Calculated properties

Sb incorporated on the Bi sublattice (SbBi) in tetragonal Bi2MgO6 in P4_2/mnm (1 in 8) was studied in WC, where its substitutional energy equals -2.0 eV.

a tetragonal Fr5HF4(110) slab in I4/m (13.7 Å film) was studied in hybrid DFT (HSE06), where its calculated band gap equals 3.0 eV.

A neutral Zr vacancy (VZr) in tetragonal GaPdRuZr in I-4m2 (32-atom cell) was studied in DFT (r2SCAN), where its N(E) within ~0.4 eV of EF equals 0.400 states/eV per atom.

A slab cut parallel to the (110) plane of La5CS4 (about 13 Å thick ({210} on the underlying cubic axes), with Ce for the outermost La) was studied in DFT (r2SCAN), where its calculated band gap equals 0.0 eV.

The (101) surface of Zn2SiO4 in I-42m (12.1 Å film) was studied in DFT (LDA), where its electron affinity (EA) equals 4.7 eV.

Within PET-OMat-S (machine-learned potential), TiS in P63/mmc is found to have a volume of 15 Å^3/atom. In the lab, it shows a volume of 15.18 Å³/atom (diffraction).

Pd incorporated on the Rh sublattice (PdRh) in tetragonal Ga5RhSc in P4/mmm (1 in 4) was studied in DFT (r2SCAN), where its lattice constant a equals 4.218 Å, its c-axis lattice parameter equals 6.633 Å, its average distance from the dopant site to its 8 nearest neighbors equals 2.538 Å and its change in average atomic volume equals 0.429 %.

Within HISS, a rhombohedral HgNa2K2As2(11-20) slab in R-3m (13.3 Å film) is found to have a calculated Eg^dir of 1.199 eV.

monoclinic Zn3MgCd2O6 in Cm was studied in MACE-MPA-0 (machine-learned potential), where its ΔHf equals -1.6 eV atom⁻¹.

Within DFT (LDA), orthorhombic PbCaGeO4 in Fdd2 is found to have a ΔHf of -2.2 eV atom⁻¹.

A neutral Pd vacancy (site 3 of 5) in ScPd14Au in P4/mmm (32-atom cell) was studied in DFT (r2SCAN), where its N(E) within ~0.4 eV of EF equals 1.284 states/eV per atom.

Within SG4, hexagonal Hf2S in P6_3/mmc is found to have a N(E) within ~0.4 eV of EF of 0.463 states/eV per atom.

orthorhombic SnGeO4 in Pmmm was studied in hybrid DFT (HSE06), where its ΔHf equals -1.6 eV atom⁻¹.

orthorhombic Zn2Pd3CuCa in Fmm2 was studied in PET-OMAD-S (machine-learned potential), where its compression modulus equals 115 GPa.

A neutral Sb vacancy (VSb) in tetragonal In4PAsSb2 in I-42m (32-atom cell, from the pure elements) was studied in r²SCAN+D3(BJ)-ATM (remark: doubtful), where its formation enthalpy equals 2.5 eV.

Within AM05, a tetragonal CuAuPt4(110) slab in P4/mmm (9.8 Å film) is found to have a workfunction of 5.4 eV.

Within DFT (r2SCAN), neutral Ag on the Ga site (AgGa) (site 2 of 3) in tetragonal Ga8AgMg2 in P4/mmm (33-atom cell) is found to have a N(E) within ~0.4 eV of EF of 0.334 states/eV per atom.

a monoclinic ZnCd3S3Se(010) slab in Cm (6.1 Å film) was studied in HLE16, where its electron affinity (EA) equals 4.3 eV.

Within MACE-MPA-0 (machine-learned potential), Pd substituting for Nb in Mg3Nb6O11 in P-3m1 (1 in 12) is found to have a substitutional energy of 2.6 eV.

Neutral Ni on the Mn site (NiMn) (next to 6 Fe, 3 Mn, 1 Ni and 2 Pt) in monoclinic Ni2PtFe3Mn2 in Pm (32-atom cell) was studied in DFT-PBEsol (remark: doubtful: the cells may be in different spin or electronic states, so their differences needn't come from the stated change), where its N(E) within ~0.4 eV of EF equals 1.133 states/eV per atom and its spin polarization P close to the Fermi level equals -14.22 %.

Within HSE06+D3(BJ), a nanosheet of trigonal Nb2CSe2 in P-3m1 (1 layer) is found to have a N(E) within ~0.2 eV of EF of 0.167 states/eV per atom.

Within EAM (force field), tetragonal Pt3NiTa8 in P422 is found to have a shear modulus (VRH average) of 54.88 GPa, a Hill-averaged Young's modulus of 149.4 GPa, a highest Gamma-point phonon wavenumber of the calculated cell of 234.5 1/cm, a mixing energy relative to Ta2Ni and Ta2Pt in the I4/mcm structure of -3.585 meV atom⁻¹, a ν (Hill average) of 0.361 and a longitudinal wave velocity of the polycrystalline aggregate of 3.878 km s⁻¹.

Within hybrid DFT (HSE06), Sn incorporated on the Ta sublattice (SnTa) in triple perovskite Ta2CoBa3O9 (1 in 4) (remark: doubtful) is found to have a calculated largest energy gap near the Fermi level of 1.716 eV.

AsSeCl in P3m1 was studied in rVV10, where its lattice constant a equals 3.785 Å, its c-axis lattice parameter equals 5.960 Å, its theoretical density equals 4.251 g/cm³, its average nearest-neighbor distance equals 2.683 Å and its avg. distance from Se to its 3 NNs equals 2.633 Å.